DFT results

| formula | space group | case | functional | cell volume per atom [Å³ per atom] | experiment |
|---|---|---|---|---|---|
| V1−xCrx (x = 0.75) | Im-3m | substitutionally disordered alloy | DFT-r2SCAN | 13.0 | - |
| ZnSnxGe1−xP2 (x = 0.625) | I-42d | substitutionally disordered alloy | DFT-r2SCAN | 21.6 | - |
| β-hafnium oxide phosphate | - | - | DFT-r2SCAN | 13.1 | - |
| BiTa7O19 | P-6c2 | - | DFT-r2SCAN | 12.5 | volume = 12.43 Å³/atom (diffraction) |